Formula	Space group	Case	Method	Remark	Result	measured
Fe5Ir4Al	No. 65	-	r2SCAN	-	bulk modulus K 228 GPa	-
CaCdSe2	No. 166	-	r2SCAN+rVV10	-	calculated energy gap 2.25 eV	-
KAgS	Cmcm	-	r2SCAN+rVV10	-	shear modulus μ 12 GPa; tensile modulus 30 GPa	-
HfTi2N3	P-3m1	(10-12) surface	r2SCAN	-	E_vac − EF 2.46 eV	-
Ca2BN2H	No. 62	-	r2SCAN	-	volume per atom 13.9 A^3/atom	volume = 14.04 Å³/atom (diffraction)
MgSi5P2	No. 115	-	HSE06	-	calculated minimum direct band gap 0.88 eV	-
Na3VSe4	No. 121	-	r2SCAN+rVV10	-	volume per atom 30.0 A^3/atom	-
SmNiSi2	Cmcm	-	r2SCAN	4f moments left out	magnetic moment per atom 0.00 μB/atom	-